Computed values

N12-SX run on chalcopyrite copper indium disulfide (space group I4̄2d, tetragonal), +2% biaxial strain in the (001) plane finished: calculated band gap = 1.28 eV; vs experiment: unstrained CuInS2 (chalcopyrite, I-42d): band gap = 1.53 eV (single crystal, 300 K, spectroscopic ellipsometry)
HISS run on Cd3SnS3Se (space group R3m) (remark: doubtful) finished: calculated band gap = 0.69 eV